DFT results

We ran DFT (PBEsol) on BiSc₄S₃ [No. 139] and found that its volume per atom is 19.6 Å³/atom.
We ran r2SCAN meta-GGA on AlGa₅N₃As₃ [No. 156] (-2.4% biaxial strain in the (0001) plane) and found that its volume per atom is 15.9 Å³/atom.
We ran GFN1-xTB (tight binding) on 413 MAX phase AlTi₄N₃ (+1% biaxial strain in the (10-10) plane) and found that its volume per atom is 10.4 Å³/atom. In experiments on unstrained AlTi4N3 (P63/mmc), the volume is 11.33 Å³/atom (diffraction).
We ran r2SCAN+D3(BJ)-ATM on Cu3CS4 [I-42m] (-0.5% uniaxial strain along [001]) and found that its volume per atom is 15.1 Å³/atom.
We ran DFT (PBEsol) on PuGa [P4/mmm] (remark: not the ground state) and found that its volume per atom is 19.8 Å³/atom.
We ran HSE06 hybrid DFT on Mo₂NbTa [No. 47] and found that its volume per atom is 16.5 Å³/atom.
We ran SevenNet-l3i5 (machine-learned potential) on Nb₃Ta₈ [No. 12] (-1% biaxial strain in the (001) plane) and found that its volume per atom is 18.3 Å³/atom.
We ran r2SCAN+SOC on YZrTiNi9 [R3m] (+2% biaxial strain in the (0001) plane) and found that its volume per atom is 13.3 Å³/atom.
When HgBe6Te7 [I-4m2] is calculated with MACE-MPA-0 (machine-learned potential), the volume per atom is 24.7 Å³/atom.
When MgLa2TaO6 [R-3] (-3% biaxial strain in the (11-20) plane) is calculated with r2SCAN meta-GGA, the volume per atom is 12.2 Å³/atom.
When NiPdFe₃Mn₃ [No. 67] is calculated with MACE-MPA-0 (machine-learned potential), the volume per atom is 12.8 Å³/atom.
We ran r2SCAN meta-GGA on Sb₃Ga₃P₂As₄ [No. 156] (remark: doubtful: it relaxed to a cell whose proportions differ from the given one's by over 8%) and found that its volume per atom is 28.3 Å³/atom.
We ran DFT (PBEsol) on In2Al4As5Sb [P3m1] (at 2 GPa) and found that its volume per atom is 24.8 Å³/atom.
We ran r2SCAN meta-GGA on NiTa₅ [No. 65] and found that its volume per atom is 16.8 Å³/atom.
When C₂H₆N₁₀S₂ [No. 2] (+1% biaxial strain in the (001) plane) is calculated with rVV10, the volume per atom is 10.8 Å³/atom.
When CoIrTi₄ [No. 123] is calculated with DFT (PBEsol), the volume per atom is 14.3 Å³/atom.